ThDyAsS2 [Pnma], without spin polarization
functional: r2SCAN
remark: 4f levels left out
calculated electronic band gap: 0.1 eV

chalcopyrite ZnGeP2 [I-42d]
functional: HSE06+D3
calculated electronic band gap: 1.9 eV
measured: band gap 2.2 eV

CdBiLiCl6 [P312]
functional: r²SCAN+rVV10
calculated electronic band gap: 3.3 eV

2H-cadmium diiodide
functional: HSE06
calculated electronic band gap: 3.3 eV
measured: band gap 3.48 eV (an indirect gap, at 77 K, by optical absorption, on a single crystal)

CdMg4O5 [C2/m]
functional: HSE06
calculated electronic band gap: 4.4 eV

antifluorite dimagnesium plumbide
functional: PBE
calculated electronic band gap: 0.0 eV

AlSrBS4 [P4/nbm]
functional: PBE
calculated electronic band gap: 2.9 eV

CrUO9Se [P-1]
functional: HSE06
calculated electronic band gap: 3.6 eV

La3In [Fm-3m]
functional: PBE
calculated electronic band gap: 0.0 eV
measured: La3In (Pm-3m): band gap 0 eV (a metal, no gap)

CuBSeS [I2_12_12_1]
functional: r2SCAN
calculated electronic band gap: 1.8 eV

Al6SrBa [Pmm2]
functional: r2SCAN
calculated electronic band gap: 0.0 eV

ZnCuPt2 [I4/mmm]
functional: r2SCAN
calculated electronic band gap: 0.0 eV